First-principles data

Mg3Al2Si3O12 in Ia-3d by HSE → formation energy -2.96 eV per atom; vs experiment: formation enthalpy -6286.5 kJ/mol (pyrope, 298.15 K)
Fe2P-type Pt2Ge by OFR2 → lattice constant a 6.731 Å, lattice constant c 3.510 Å; vs experiment: a = 6.67, c = 3.52 Å (C22)
BaGd2ZnO5 in Pnma by B3LYP → volume 14.8 Å³ per atom; vs experiment: volume 14.36 Å³/atom (diffraction)
monoclinic zinc diarsenide, on the r2SCAN structure by DD-RSH-CAM with spin-orbit coupling → calculated band gap 0.91 eV; vs experiment: band gap 0.92 eV
Ti2InC MAX phase by revPBE+D3 → volume 14.4 Å³ per atom
praseodymium iron phosphide (PrFe4P12) in Im-3, cubic by HSE → volume 13.7 Å³ per atom; vs experiment: volume 14.03 Å³/atom (diffraction)
LaNiO2 in P4/mmm by r²SCAN → bulk modulus 159 GPa
lithium perchlorate in Pnma, orthorhombic by r²SCANh → lattice constant a 8.633 Å, lattice constant b 6.763 Å, lattice constant c 4.813 Å; vs experiment: a = 8.657, b = 6.913, c = 4.832 Å (diffraction, on the paper's own axes)
rock-salt LaSe in Fm-3m by SCAN → lattice constant a 6.098 Å; vs experiment: a = 6.067 Å (NaCl type (B1), powder, synchrotron x-ray diffraction)
mercuric telluride in F-43m, cubic by r²SCANh → elastic constant C33 53.1 GPa, elastic constant C44 21.6 GPa, elastic constant C66 21.6 GPa; vs experiment: C44 22.2 GPa
titanium oxybromide in Pmmn, orthorhombic by r²SCAN0 → volume 19.4 Å³ per atom; vs experiment: volume 18.77 Å³/atom (diffraction)
Cu2ZnSiS4 in Pmn21 by HSEsol → volume 17.7 Å³ per atom; vs experiment: volume 18.26 Å³/atom (296 K, diffraction)
c-indium(III) oxide, on the r2SCAN structure by diffusion Monte Carlo → cohesive energy 4.55 eV per atom; vs experiment: cohesive energy 4.46 eV per atom (heats of formation)
erbium cadmium sulfide (Er2CdS4) in Fd-3m, cubic by rVV10 → lattice constant a 11.242 Å; vs experiment: a = 11.1 Å (spinel)
aluminum molybdate in P21/c, monoclinic by LDA → volume 14.5 Å³ per atom
niobium tin carbide MAX phase by HSE → bulk modulus 182 GPa; vs experiment: bulk modulus 180 GPa (211 MAX phase, hexagonal, powder, 300 K, high-pressure synchrotron XRD in DAC)
tetragonal PTO in P4mm, tetragonal, on the r2SCAN structure by CAM-B3LYP → calculated least direct gap 6.87 eV
triclinic silver dimolybdate by HSEsol → volume 13.2 Å³ per atom; vs experiment: volume 13.37 Å³/atom (diffraction)
indium(III) hydroxide in R-3, rhombohedral by rVV10 → volume 9.4 Å³ per atom
iridium trisilicide in P63mc, hexagonal by vdW-DF-cx → volume 15.5 Å³ per atom; vs experiment: volume 13.57 Å³/atom (diffraction)
thallium silver telluride (TlAgTe2) in I-4m2, tetragonal by r²SCAN+D3 → calculated band gap 0.00 eV; vs experiment: TlAgTe2 (phase not stated): band gap 0.6 eV
AlTi4N3 MAX phase by r²SCAN+rVV10 → lattice constant a 2.974 Å, lattice constant c 23.366 Å; vs experiment: a = 2.99, c = 23.37 Å
vacancy-ordered double perovskite cesium tin(IV) bromide in Fm-3m, cubic, on the r2SCAN+rVV10 structure by an optimally tuned hybrid with spin-orbit coupling → calculated band gap 3.62 eV
chalcopyrite CdSiAs2 in I-42d, on the r2SCAN structure by r²SCAN with independent particles and HSE06's gap, where absorption reaches 1 per μm → calculated optical gap 1.69 eV; vs experiment: band gap 1.6 eV (chalcopyrite, 298 K)